rVV10 gives MoVS2Te2 (space group P3m1) (uniaxial strain ∥ [1-100]: +1.5%) a magnetic moment of 0.13 μB per atom. HSE03 gives Rb4MoS4 (rubidium molybdenum sulfide) (space group P-43m) a magnetic moment of 0.22 μB per atom. DFT (PBEsol) gives Mn2FeTe3 (space group R-3c) (+3% biaxial strain in the (0001) plane) (remark: doubtful) a magnetic moment of 1.47 μB per atom. HSEsol gives CuP2VSe6 (space group C2) a magnetic moment of 0.20 μB per atom. WC gives MgCuZn2O4 (magnesium copper zinc oxide) (space group P3m1) a magnetic moment of 0.05 μB per atom. DFT (PBE) predicts that TaFeAs (tantalum iron arsenide) (space group Pnma) has a magnetic moment of 0.00 μB per atom. DFT (PBEsol) predicts that CoV2O6 (cobalt vanadium oxide) (space group C2/m) has a magnetic moment of 0.33 μB per atom. In the lab, CoV2O6 (C2/m) shows a saturation moment per atom of 0.5 μB (powder, in a saturating field, 2 K, SQUID-VSM). optB88-vdW gives K2CoI4 (space group P21/m) (-0.8% biaxial strain in the (001) plane) a magnetic moment of 0.43 μB per atom. DFT (PBEsol) predicts that intermetallic Be12V (space group I4/mmm) has a magnetic moment of 0.03 μB per atom. HSEsol predicts that VNbO4 (vanadium niobium oxide) (space group I-4m2) (↑↓↑↓ spin stacking of (110) planes) has a magnetic moment of 0.00 μB per atom. PBE+U predicts that Na8VO6 (sodium vanadium oxide) (space group P1) has a magnetic moment of 0.07 μB per atom. DFT (PBE) predicts that FeGe2 (iron germanide) (space group Fmmm) (under 5 GPa pressure) has a magnetic moment of 0.00 μB per atom. SCAN predicts that a two-dimensional crystal of Mn2AsPS6 (biaxial strain ε∥ = +3%) has a magnetic moment of 0.80 μB per atom. PBE+U predicts that RbLaVO4 (rubidium lanthanum vanadium oxide) (space group P4/nmm) has a magnetic moment of 0.00 μB per atom. PW91 gives FeAlNAs (space group P3m1) (remark: not the ground state) a magnetic moment of 0.91 μB per atom. PBE+U predicts that CuZnO2 (copper zinc oxide) (space group P-6m2) (remark: doubtful) has a magnetic moment of 0.00 μB per atom.